DFT results

With GGA-PBEsol, we obtain for Na2AgI2Cl (Immm, orthorhombic) a mass density of 4.397 g cm⁻³, a ⟨d_NN⟩ of 2.836 Å, an avg. distance from Cl to its 6 NNs of 2.891 Å and an avg. distance from I to its 6 NNs of 3.115 Å. Calculations on La_Mo (site 1 of 2) in delta3-MoN (substitution level 1/16) with HSE yield a ΔE_sub of 2.5 eV. Calculations on neutral Sr_i in RaSrBr4 (R-3m, rhombohedral) (supercell size: 24 atoms, reference: pure elements) with HSE (remark: doubtful: it includes the strain energy of another functional's geometry) yield a defect formation enthalpy ΔH_f of 2.4 eV. Calculations on Sc2As (P4/nmm, tetragonal) with MACE-MPA-0 (machine-learned potential) yield a G_H of 51.03 GPa, an isotropic Young's modulus in the Voigt–Reuss–Hill (VRH) scheme of 127.5 GPa, an elastic stiffness c11 of 134.0 GPa, an elastic stiffness c12 of 64.93 GPa, an elastic stiffness c13 of 45.44 GPa and an elastic stiffness c33 of 185.8 GPa. Calculations on the (001) surface of Ru2Rh3Pt4 (C2/m) (11.6 Å film) with r²SCAN yield a DOS within ~0.2 eV of E_F of 1.222 states/eV per atom. With r²SCAN, we obtain for neutral Va_N (site 4 of 8) in HfMo2CrN4 (Pm, monoclinic) (supercell size: 32 atoms) a DOS within ~0.4 eV of E_F of 0.317 states/eV per atom, a spin polarization around the Fermi energy of -1.12 %, a net spin magnetic moment per cell of 0.137 μ_B and a highest spin moment of any atom of 2.367 μ_B. Calculations on Ga8Ge (C2/m) with BEEF-vdW yield a DOS within ~0.4 eV of E_F of 0.402 states/eV per atom. Calculations on neutral As_i in Ga2PAs (P1, triclinic) (supercell size: 32 atoms) with HSE yield a computed maximum bandgap in the neighbourhood of the Fermi energy of 0.746 eV and a computed energy gap between occupied and unoccupied states of 0.000 eV. Experiment gives undoped Ga2PAs (alloy, F-43m) a band gap of 2.0 eV (300 K). With LDA, we obtain for HgZn2S3(11-20) (P3m1, trigonal) (7.8 Å slab) a specific surface energy of 0.6 J/m^2. With MACE-MPA-0 (machine-learned potential), we obtain for In3GaAl4Sb7As (Pm, monoclinic) a bulk modulus of 46 GPa. Calculations on Sc5Ga2N7(0 0 1) (C2/m, monoclinic) (13.7 Å slab) with LDA (remark: doubtful: it includes the strain energy of another functional's geometry) yield a specific surface energy of 2.2 J/m^2. Calculations on a (10-10) surface slab of Y3PtIn3Sn2 (approximately 13 Å thick, indexed in the ordered unit cell, with Pb on the outermost Sn sites) with GGA-PBEsol yield a DOS within ~0.2 eV of E_F of 0.347 states/eV per atom. Calculations on a neutral O vacancy in Ba2AuO2Cl (R-3m) (42-atom cell, from the pure elements) with mBEEF (remark: doubtful: it includes the strain energy of another functional's geometry) yield a defect formation enthalpy ΔH_f of 3.9 eV. Calculations on neutral Va_Sr in SrZnC2N4 (P2_1/m, monoclinic) (supercell size: 32 atoms) with HSE yield a computed energy gap between occupied and unoccupied states of 0.097 eV and a highest spin moment of any atom of 0.217 μ_B. Calculations on PoBiBr (P3m1, trigonal) with r2SCAN+D3(BJ) yield a computed smallest direct gap of 0.982 eV. Calculations on CaGa4O7 (C2/c, monoclinic) with evGW@r2SCAN yield a computed maximum bandgap in the neighbourhood of the Fermi energy of 5.630 eV and a computed energy gap between occupied and unoccupied states of 5.630 eV.